Benchmark for C10H10O2 (P-1)

### Volume
| source | value | notes |
|---|---|---|
| r2SCAN+rVV10 | 8.96 Å³/atom | calculated |
| expt. | 9.64 Å³/atom | 100 K, diffraction |
| expt. | 9.74 Å³/atom | 293 K, diffraction |